NaYC2O6 (C2, #5), +1.6% uniaxial strain along [100]; DFT (PBE); volume per atom: 12.6 Å^3/atom
rock-salt CaS; SevenNet-l3i5+D3(BJ) (machine-learned potential); volume per atom: 22.4 Å^3/atom; vs measured: volume 23.03 Å³/atom (diffraction)
PdCo5 (P-6m2), +2.4% biaxial strain in the (11-20) plane; PET-OMat-S (machine-learned potential); volume per atom: 12.1 Å^3/atom
InGaN2 (R-3m, #166); DFT (PBEsol); volume per atom: 11.0 Å^3/atom
TaVO5 (I4mm, #107), at 4 GPa; DFT (PBEsol); volume per atom: 16.5 Å^3/atom; vs measured: TaVO5 (Pnma) at ambient pressure: volume 16.19 Å³/atom (diffraction)
CsLiTeO4 (I-4, #82); DFT-LDA; volume per atom: 19.0 Å^3/atom
AgNi2Sn (F-43m, #216); DFT (PBE); volume per atom: 15.1 Å^3/atom
Ca3Ru2S7 (C2/m, #12), at 1 GPa; r2SCAN meta-GGA; volume per atom: 20.2 Å^3/atom
PbSnTe2 (R-3m, #166); r²SCAN+SOC; volume per atom: 33.5 Å^3/atom
CaCu2Ge2 (I4/mmm, #139); DFT-LDA; volume per atom: 16.4 Å^3/atom
SnSi5 (I-4m2, #119); DFT (PBEsol); volume per atom: 22.1 Å^3/atom
Bi2O2Se (I4/mmm, #139); DFT-LDA; volume per atom: 18.1 Å^3/atom; vs measured: volume 18.49 Å³/atom (diffraction)
MgCdGeSiO6 (R3, #146); DFT (PBEsol); volume per atom: 10.1 Å^3/atom
InAuO (P4/mmm, #123); MACE-MPA-0 (machine-learned potential); volume per atom: 17.9 Å^3/atom
TiHf2NbO8 (P2, #3), +0.75% uniaxial strain along [010]; MACE-MPA-0 (machine-learned potential); volume per atom: 13.5 Å^3/atom
PtCuNi (F-43m, #216); PET-OMat-S (machine-learned potential); volume per atom: 14.8 Å^3/atom
RbFeZrF7 (Cmcm, #63); PBE+U; volume per atom: 15.5 Å^3/atom
TiHf2NbS8 (Cmm2, #35); MACE-MPA-0 (machine-learned potential); volume per atom: 21.4 Å^3/atom
Pd6GeSi2 (P-6), at 3 GPa; DFT (PBEsol); volume per atom: 14.0 Å^3/atom
Fe5Co2Pt2Mn (P4/mmm, #123); DFT (PBEsol); volume per atom: 11.8 Å^3/atom
β-Sn (I4_1/amd, #141), -0.5% biaxial strain in the (110) plane; GFN1-xTB (tight binding); volume per atom: 22.1 Å^3/atom; vs measured: unstrained Sn (I41/amd): volume 27.05 Å³/atom (diffraction)
wurtzite GaSb; SCAN; volume per atom: 28.6 Å^3/atom
Cr3BSb (Cmcm, #63); DFT (PBE); volume per atom: 13.3 Å^3/atom
TaNb4C5 (R-3m, #166), +1.5% biaxial strain in the (0001) plane; PET-OMAD-S (machine-learned potential); volume per atom: 11.2 Å^3/atom
HfVS4 (P-4m2, #115); DFT (PBE); volume per atom: 18.8 Å^3/atom
tetragonal SrZrO3; CHGNet 0.3.0+D3(BJ) (machine-learned potential); volume per atom: 14.1 Å^3/atom; vs measured: SrZrO3 (Pnma): volume 13.79 Å³/atom (diffraction)
ZrNbO4 (P-4m2, #115); DFT (PBEsol); volume per atom: 10.7 Å^3/atom
PtNiSi (F-43m, #216), at 10 GPa; MACE-MPA-0 (machine-learned potential); volume per atom: 14.0 Å^3/atom
Li2NbBiO6 (R3, #146), +2.4% biaxial strain in the (0001) plane; DFT (PBEsol); volume per atom: 12.4 Å^3/atom
Mg2ZnO3 (P-3m1, #164), +2.4% biaxial strain in the (0001) plane; r²SCAN+D4; volume per atom: 9.7 Å^3/atom
MoRu11 (R32), -1% uniaxial strain along [1-100]; GFN1-xTB (tight binding); volume per atom: 14.4 Å^3/atom
fluorite-type NiSi2, at 4.5 GPa; DFT (PBEsol); volume per atom: 12.8 Å^3/atom; vs measured: NiSi2 (Fm-3m) at ambient pressure: volume 13.17 Å³/atom (diffraction)